formula & symmetry & system & measured & functional & remark & result \\
\hline
Zr$_2$TiAu & No. 123 & on the lattice of Zr2TiCu & - & r2SCAN+rVV10 & - & D(E) averaged from about 0.2 eV below to about 0.2 eV above E$_F$ 0.794 states/eV per atom \\
MgZn$_4$SeS$_2$Te$_2$ & No. 8 & - & - & r²SCAN & - & effective mass of electrons 0.17 m_e \\
stannite Ag$_2$ZnSnTe$_4$ & - & - & - & GGA-PBEsol & - & V/N 31 Å^3/atom \\
Mg$_2$BeS$_3$ & No. 9 & +3% shear strain between [010] and [001] & - & PET-OMat-S+D3(BJ) (machine-learned potential) & - & energy relative to the unstrained structure 1.894 meV atom⁻¹; shear stress 1.052 GPa \\
GaAl$_2$BSb$_4$ & No. 6 & - & - & r2SCAN+SOC & - & harmonic mean of the directional hole effective masses 0.118 m_e \\
ZrTiPd & No. 129 & +1.6% biaxial strain in the (001) plane, other dimensions held & - & r²SCAN & without LO-TO splitting & highest optical phonon frequency at Γ 278 1/cm \\
Nb$_4$InC$_2$Te & No. 187 & - & - & r²SCAN & - & V/N 16 Å^3/atom \\
quaternary Heusler MnCoNiSn & F-43m & - & saturation moment per atom 1.2 μB (5 K, magnetisation isotherm to 50 kOe) & HSE & - & net magnetic moment μ 1.5 μB/atom \\
RbLiO$_2$ & No. 194 & - & - & r²SCAN & - & formation enthalpy -1.2 eV per atom \\
Zr$_2$S$_3$Te & No. 156 & +0.5% biaxial strain in the (0001) plane & - & r2SCAN+rVV10 & - & lattice parameter a 3.763 Å; c lattice constant 12.23 Å; mass per unit volume 4.499 g cm⁻³; average nearest-neighbor distance ⟨d$_{NN}$⟩ 2.625 Å; shortest S–neighbor distance in the first coordination shell 2.542 Å; maximum first-shell bond length around sulfur 2.588 Å \\
Ni$_4$SiAs$_3$ & No. 187 & - & - & SCAN+rVV10 & - & computed electronic band gap 0.0 eV \\
PtAu$_2$Cu & No. 65 & - & - & HSE & - & lowest ω$_{opt}$(Γ) (< 0 if imaginary) 45.47 1/cm \\
Ca$_2$PdRh & No. 225 & - & - & HSE & - & formation enthalpy -0.6 eV per atom \\
indium(II) sulfide & No. 160 & - & InS (Pnnm): volume 23.29 Å³/atom (diffraction) & r2SCAN+D3(BJ) & - & V/N 26 Å^3/atom \\
CaSnSe$_2$ & No. 166 & - & - & GGA-PBEsol & - & single-crystal elastic constant C13 41.20 GPa; single-crystal elastic constant C33 85.25 GPa; single-crystal elastic constant C44 44.40 GPa; Voigt-Reuss-Hill Poisson ratio ν$_{VRH}$ 0.263; longitudinal wave speed c$_L$ in a polycrystal 4.323 km s⁻¹; transverse sound velocity v$_t$ of the polycrystalline aggregate 2.451 km s⁻¹ \\
B5P2AsBiSb & P1 & - & - & HLE17 & doubtful & effective mass of electrons 0.33 m_e \\
Ga2AlBP4 & I-42m & - & - & HSE & - & computed electronic band gap 1.8 eV \\
VMoTaO$_6$ & No. 102 & - & - & r²SCAN & not the ground state & mass per unit volume 7.033 g cm⁻³; average nearest-neighbor distance ⟨d$_{NN}$⟩ 1.984 Å; lattice parameter a 4.666 Å; c lattice constant 9.194 Å; Mo-site bond length averaged over the 6 nearest neighbours 2.029 Å \\
Ir2Si3Ge & Pm & - & - & PET-OMat-S (machine-learned potential) & - & V/N 16 Å^3/atom \\
Zr$_2$AlC & No. 166 & - & - & PET-OMat-S (machine-learned potential) & - & formation enthalpy -0.7 eV per atom \\
Rb3AlGa2Bi3H3 & R3 & - & - & r2SCAN+D3(BJ) & - & harmonic mean of the directional hole effective masses 0.059 m_e \\
InGa2Sb3 & C2221 & - & - & r²SCAN & without LO-TO splitting & highest optical phonon frequency at Γ 215 1/cm \\
VIrO$_4$ & No. 65 & - & - & mBEEF & - & V/N 10 Å^3/atom \\
Au$_2$Ag$_2$Al & No. 139 & - & - & r²SCAN & - & bulk resistivity at room temperature 6 μΩ·cm \\